Formula  Space group  Case  Method  Remark  EA [eV]  experiment
zinc-blende HgSe(110) slab  F$\bar{4}$3m, no. 216  d$_{slab}$ = 6.6 Å  GGA-PBEsol  -  4.61  -
HfSSe  -  atomically thin sheet  GGA-PBEsol  -  5.06  -
scandium gallium aluminum nitride (Sc$_2$GaAlN$_4$)  P4/mmm, no. 123  (110) face, d$_{slab}$ = 4.3 Å  SCAN  -  3.10  -
InGaSe2  P-3m1  sheet, 3 layers  rev-vdW-DF2  doubtful  5.00  -
rock-salt ScN(110) slab  -  d$_{slab}$ = 9.6 Å  GGA-PBEsol  -  2.69  -
Sb$_2$S$_3$  C2/m, no. 12  atomically thin sheet, 2 monolayers  r²SCAN+rVV10  -  4.79  -
Zr2SnSiO8  I-4m2  (100) surface, 3.4 Å film  HSE06@PBE  -  3.79  -
Li4SSe  R-3m  (11-20) surface, 8.3 Å film  revTPSS  -  1.74  -
ordered Si$_{0.5}$Ge$_{0.5}$(10$\bar{1}$0) slab  P6$_3$mc, no. 186  H-terminated 10.2 Å slab  GGA-PBEsol  -  3.76  -
ScBiSSeTe  -  atomically thin sheet  GGA-PBE  doubtful  4.87  -
GeTe  -  neutral Te vacancy (V$_{Te}$) in a sheet, calculated in a cell of 36 atoms  BLYP  -  3.49  -
indium gallium arsenide (In$_2$GaAs$_3$)  P3m1, no. 156  (11$\bar{2}$0) face, d$_{slab}$ = 6.4 Å  GGA-PBE  -  4.46  -
α-Ga2O3  R-3c  (0001) surface, 6.8 Å film  PBE0@PBE  -  3.54  Ga2O3 (C2/m): electron affinity 4 eV (approximate)
ordered Sc$_{0.75}$In$_{0.25}$N(010) slab  C2/m, no. 12  d$_{slab}$ = 6.4 Å  GGA-PBEsol  -  3.17  -
BaCO$_3$(11$\bar{2}$0) slab  R3m, no. 160  d$_{slab}$ = 8.1 Å  GGA-PBE  -  1.24  -
ordered AlP$_{0.5}$As$_{0.5}$(11$\bar{2}$0) slab  P3m1, no. 156  d$_{slab}$ = 7.9 Å  r²SCAN  -  3.81  -
gallium aluminum phosphide (GaAl$_2$P$_3$)  P3m1, no. 156  (11$\bar{2}$0) face, d$_{slab}$ = 9.7 Å  GGA-PBEsol  -  4.71  -
SC16 GaAs(110) slab  Pa$\bar{3}$, no. 205  d$_{slab}$ = 7.3 Å  LDA  doubtful: the cells may differ in a second way, such as a distortion that only some of them made, so their differences needn't come from the stated change  4.45  GaAs (F-43m): electron affinity 4.07 eV (single crystal, (110) face, photoelectric threshold minus gap)
CsCl-type RbI(110) slab  -  d$_{slab}$ = 9.2 Å  GGA-PBEsol  -  1.80  RbI (Fm-3m): electron affinity 1.1 eV
Ga$_3$P$_2$As(010) slab  Imm2, no. 44  d$_{slab}$ = 11.7 Å  GGA-PBEsol  -  4.26  -
In2SeS  P-3m1  sheet, 2 layers  PBE+D3(BJ)-ATM  -  4.55  -
SnSSe  P2$_1$/m, no. 11  atomically thin sheet, 1-layer  LDA  -  5.48  -
HfO2  P42/nmc  (100) surface, 7.0 Å film  GGA-PBE  -  1.80  HfO2 (phase not stated): electron affinity 2.5 eV
InSe  R3m  sheet, 1 layer  PBE+D3(BJ)  -  4.33  InSe (layered, R3m): electron affinity 4.45 eV (few layers)
InGa2P3  P63mc  (10-10) surface, 10.2 Å film  HSE06@PBE  -  3.63  -
gallium aluminum antimonide (GaAl$_2$Sb$_3$)  Imm2, no. 44  (010) face, d$_{slab}$ = 6.5 Å  GGA-PBEsol  -  4.58  -
ordered Ga$_{0.5}$Al$_{0.5}$P(100) slab  Pmn2$_1$, no. 31  d$_{slab}$ = 7.7 Å  GGA-PBE  -  3.70  -
CdTeMoO$_6$  P$\bar{4}$2$_1$m, no. 113  atomically thin sheet, 2 monolayers  GGA-PBE  -  5.20  -
ordered PtS$_{0.25}$Se$_{1.75}$  -  atomically thin sheet  r²SCAN  doubtful  4.39  -
LaNO$_4$(110) slab  I4$_1$/amd, no. 141  d$_{slab}$ = 7.5 Å  GGA-PBE  -  3.02  -
ferroelectric LiNbO$_3$(11$\bar{2}$0) slab  R3c, no. 161  d$_{slab}$ = 10.3 Å  r²SCAN+rVV10  -  3.69  LiNbO3 (R3c): electron affinity 1.5 eV
SrGaSiH(11$\bar{2}$0) slab  P3m1, no. 156  d$_{slab}$ = 6.3 Å  r²SCAN  -  3.87  -